rock-salt BaSe (Fm-3m) (-2% biaxial strain in the (001) plane) was studied in DFT (PBEsol), where its computed direct band gap equals 1.904 eV. When unstrained BaSe (NaCl type, Fm-3m) is measured, the smallest direct gap is 3.66 eV (single crystal, 2 K, direct gap at X point).
Mg₃Sb₂ (magnesium antimonide) (P-3m1) was studied in DFT (PBEsol), where its computed direct band gap equals 1.085 eV.
Within r2SCAN meta-GGA, wurtzite GaN (P63mc) is found to have a computed direct band gap of 2.524 eV. When it is measured, the band gap is 3.4 eV (wurtzite, optical).
Within r2SCAN meta-GGA, InB3N4 (P-43m) is found to have a computed direct band gap of 3.865 eV.
Within B3LYP, BeCl2 (P3121) is found to have a computed direct band gap of 8.509 eV.
Within vdW-DF-cx, BAlSb₂ (P-4m2) (remark: doubtful: the gap is so narrow that the bands may be crossed or inverted) is found to have a computed direct band gap of 0.064 eV.
ScGaN₂ (P-4m2) was studied in WC, where its computed direct band gap equals 2.752 eV.
SnSi3 (P-4m2) was studied in GW (G₀W₀@PBE), where its computed direct band gap equals 0.942 eV.
Within HSE06@PBE, BaAlGeH (P3m1) (biaxial ε_∥ = +2%, (0001) plane) is found to have a computed direct band gap of 1.530 eV.
zinc-blende aluminum antimonide was studied in GW (G₀W₀@PBE), where its computed direct band gap equals 2.337 eV. Experimentally, it has a smallest direct gap of 2.22 eV (zincblende, 298 K, electroreflectance).
Within DFT-LDA, SnGeO4 (Cmmm) is found to have a computed direct band gap of 0.883 eV.
Within GW (G₀W₀@PBE), BeTe (F-43m) is found to have a computed direct band gap of 4.623 eV. When it is measured, the smallest direct gap is 4.1 eV (298 K).
rock-salt barium sulphide (Fm-3m) (biaxial ε_∥ = -1.6%, (110) plane) was studied in GW (G₀W₀@PBE), where its computed direct band gap equals 3.423 eV. When unstrained BaS (NaCl structure, Fm-3m) is measured, the smallest direct gap is 3.94 eV (2 K, at X).
Ga₂AlN₃ (I-4m2) was studied in PBE0@PBE, where its computed direct band gap equals 4.397 eV. Experiment gives Ga2AlN3 (alloy, P63mc) a band gap of 4.09 eV (film, photoluminescence peak).
Within DFT (PBE), rutile zinc difluoride is found to have a computed direct band gap of 3.515 eV. Experimentally, it has a band gap of 7.0 eV.
antifluorite Na2S (Fm-3m) (+3% biaxial strain in the (110) plane) was studied in DFT-LDA, where its computed direct band gap equals 2.170 eV.